DFT results

Q: What does the RPA on formation and cohesion (on r2SCAN's orbitals) give for CoScO3 (space group Pnma, #62)?
A: The cohesive energy E_coh from ACFDT-RPA is 5.61 eV/atom.

Task: estimate the DFT-r2SCAN result for Rb4Ba6Ni5Ir5O30 (space group R-3m, #166).
Answer: theoretical density 6.98 g cm⁻³ and formation energy ΔE_cp relative to the most competing phases 21 meV atom⁻¹

Experiment gives Sm2O3 (C2/m) a volume of 14.97 Å³/atom (diffraction).
Task: estimate the DFT-r2SCAN result for B-type Sm2O3.
Answer: V/N 15 Å^3/atom

Q: What does DFT-r2SCAN give for the (100) surface of MgZnTe2 (space group Pna21)?
A: The surface energy is 0.3 J m-2.

Task: estimate the r2SCAN+rVV10 result for InSnBSe5 (space group P-1, #2).
Answer: formation enthalpy -0.4 eV/atom

Q: What does DFT-r2SCAN give for the (10-11) TaN surface (space group P-62m, #189)?
A: The surface energy is 2.6 J m-2.

Task: estimate the r2SCAN+rVV10 result for Mn2VS3 (space group Pbcm).
Answer: theoretical density 4.34 g cm⁻³, formation energy ΔE_cp relative to the most competing phases 6 meV atom⁻¹ and cohesive energy per atom 4.69 eV/atom

In experiments on MnFeAl2 (alloy, Pm-3m), the saturation moment per atom is 0.44 μB (2 K, SQUID).
Q: What does DFT-PBEsol give for MnFeAl2 (space group I4/mmm, #139) (remark: the magnetic order is undecided)?
A: The largest site-resolved magnetic moment is 2.07 Bohr magnetons, the spontaneous magnetization is 0.00 T, the spin polarization ratio at the Fermi energy (absolute value) is 0.00 % and the energy change from FM to the most stable non-FM ordering is -1 meV per magnetic atom.

Task: estimate the DFT-r2SCAN result for the (21-31) Mn2SiO4 surface (space group R-3, #148).
Answer: surface energy 1.0 J m-2

Q: What does r2SCAN+rVV10 give for PdTiS2 (space group P21/m, #11)?
A: The V/N is 17 Å^3/atom.

Task: estimate the DFT-PBEsol result for Sc2Mn3Co (space group P63/mmc, #194).
Answer: theoretical density 6.59 g cm⁻³, formation energy ΔE_cp relative to the most competing phases -8 meV atom⁻¹ and DOS(E_F) 0.87 per eV per atom

Q: What does DFT-r2SCAN give for Ti2NbMo (space group Immm, #71)?
A: The bulk modulus is 157 GPa.